First-principles data

When N₂Te₃O₂ (C2/c) is calculated with r²SCAN+D3(BJ) (remark: doubtful), the density of states N(E) averaged over approximately EF ± 0.4 eV is 0.155 states/eV per atom.

When C₁₃H₁₂N₂O₂ (P-1) is calculated with rVV10 (remark: without LO-TO splitting), the highest-frequency Γ mode without LO–TO splitting is 3129 cm-1.

When La₂InO₂ (I4/mmm) (+0.8% biaxial strain in the (001) plane) is calculated with r²SCAN+SOC (remark: doubtful: the average over energy may be far from the value at the Fermi level itself, and can even change the other way), the density of states N(E) averaged over approximately EF ± 0.2 eV is 0.929 states/eV per atom.

When cubic double perovskite Sr₂AlNbO₆ (+3.6% uniaxial strain along [111], other dimensions held) is calculated with hybrid DFT (HSE06) (remark: doubtful: the result may have an error that comes from the set-up or the analysis), the orientationally averaged effective hole mass (harmonic average) is 1.167 m_0.

When W₂Ru₂Cu₃Ni (Fmmm) is calculated with vdW-DF2, the density of states N(E) averaged over approximately EF ± 0.4 eV is 0.755 states/eV per atom.

When MgCdSi2As4 (I-4) is calculated with DFT (PBEsol), the mean atomic volume is 24 Å3/atom.

We ran DFT (r2SCAN) on Pt₅Zn₃ (Cmmm) (+2% uniaxial strain along [001], other dimensions held) and found that its average nearest-neighbor distance ⟨dNN⟩ is 2.681 Å, its shortest Pt–X distance (X in the first shell) is 2.627 Å and its longest center-to-vertex distance in the Pt coordination polyhedron is 2.862 Å.

When GaAl₃P₃As (R3m) is calculated with MACE-MPA-0 (machine-learned potential), the bulk modulus is 90 GPa.

We ran SCAN on NiAgAl₄ (P3m1) and found that its theoretical E_gap is 0.0 eV.

When HfPdFeGa (F-43m) is calculated with rMS-RPBEl (remark: not the ground state), the mean atomic volume is 15 Å3/atom.

When MnAg5 (Amm2) is calculated with DFT (PBEsol) (remark: not the ground state), the ΔEf is 0.2 eV atom⁻¹.

As measured, unstrained AlCuS2 (I-42d) has a hole mass of 1.1 m_e (single crystal, heavy holes, topmost valence band V1, from exciton translation mass 1.0-1.3, exciton reflectivity analysis). As measured, unstrained AlCuS2 (chalcopyrite, I-42d) has a band gap of 3.5 eV (298 K). We ran hybrid DFT (HSE06) on AlCuS₂ (R-3m) (on the lattice of ScCuS2) and found that its theoretical lowest direct band-gap energy E_dir is 3.296 eV and its orientationally averaged effective hole mass (harmonic average) is 0.739 m_0.

When In2Se3 (R-3m) is measured, the volume is 27.85 Å³/atom (diffraction). When 3R beta-In₂Se₃ is calculated with vdW-DF, the mean atomic volume is 29 Å3/atom.

We ran DFT (r2SCAN) on MoCr2Ge (Ama2) (at 9 GPa) and found that its a-axis lattice constant is 4.607 Å, its length of lattice vector b is 6.584 Å, its c-axis length is 6.596 Å, its theoretical density is 9.047 g/cm^3, its average nearest-neighbor distance ⟨dNN⟩ is 2.368 Å and its shortest Cr–X distance (X in the first shell) is 2.304 Å.

When Hf₇Rh₆ (R-3m) is calculated with DFT (PBEsol), the mean atomic volume is 17 Å3/atom.

We ran mBJ on Sc3AlN4 (C2/m) and found that its theoretical E_gap is 1.3 eV.

We ran rev-vdW-DF2 on YAgSi (P-62m) and found that its ΔEf is -0.6 eV atom⁻¹.

When TaS (P63/mmc) is calculated with DFT (PBEsol), the mean atomic volume is 15 Å3/atom.

When AlPd₆Te (P4/mmm) (on the lattice of ScPd6Te) is calculated with DFT (PBEsol), the bulk modulus is 146 GPa.

When InAl₂NAs₂ (P3m1) is calculated with hybrid DFT (HSE06) (remark: doubtful: it includes the strain energy of another functional's geometry), the ΔEf is -0.3 eV atom⁻¹.

When Mo₅Cu (C2/m) is calculated with DFT (r2SCAN), the mean atomic volume is 15 Å3/atom.

We ran r²SCAN-L on Hf4MnRh3 (P4/mmm) (+0.8% uniaxial strain along [110]) and found that its theoretical E_gap is 0.0 eV.

We ran DFT (PBEsol) on HfO₂ (Pbcn) (-1.5% uniaxial strain along [001]) and found that its orientationally averaged effective hole mass (harmonic average) is 2.409 m_0, its energy difference ΔE with respect to the unstrained lattice is 1.967 meV atom⁻¹ and its uniaxial normal stress (compression negative) is -3.240 GPa.

We ran DFT-LDA on TiCo4Pt (F-43m) (-0.5% biaxial strain in the (111) plane) and found that its mean atomic volume is 11 Å3/atom.

When MnCo₂Al₃ (I4/mmm) is calculated with DFT (PBEsol), the net magnetic moment μ is 0.3 μB per atom.

When Y₂GdScS₆ (C2/m) is calculated with DFT (PBEsol), the average electron effective mass is 0.49 m_0.

When Cr₃Au (Pm-3n) is calculated with WC, the bulk modulus is 264 GPa.

We ran DFT (PBEsol) on HfCr₂TiN₂ (Pm) and found that its net magnetic moment μ is 0.2 μB per atom.

We ran mBJ on CsClF₆ (R-3) and found that its median of the optical transition energies is 8.216 eV.

When PtGeTe (Pca2₁) is calculated with MACE-MPA-0 (machine-learned potential), the mean atomic volume is 21 Å3/atom.

We ran PBEsol+DMFT on Mn₃N (P6₃22) (+0.8% biaxial strain in the (10-10) plane) and found that its theoretical E_gap is 0.0 eV.

When In₃GaAsSb₃ (Pm) is calculated with PET-MAD-S 1.6 (machine-learned potential), the ΔEf is -0.3 eV atom⁻¹.